| compound | space group | theory | result | lab value |
|---|---|---|---|---|
| TiRh | P4/mmm | PBE0 | spin moment of Ti 0.23 μB | - |
| rock-salt EuSe | Fm-3m | RPBE | lattice constant a 6.215 Å | a = 6.2 Å |
| hexagonal perovskite Ba5Ta4O15 | - | r²SCAN | electronic permittivity 4.39 | - |
| orthorhombic SiP | Cmc21 | revPBE+D3 | lattice constant a 3.478 Å; lattice constant b 20.292 Å; lattice constant c 12.695 Å | a = 3.526, b = 20.563, c = 13.666 Å (single crystal, 293 K, single-crystal X-ray diffraction, on the paper's own axes) |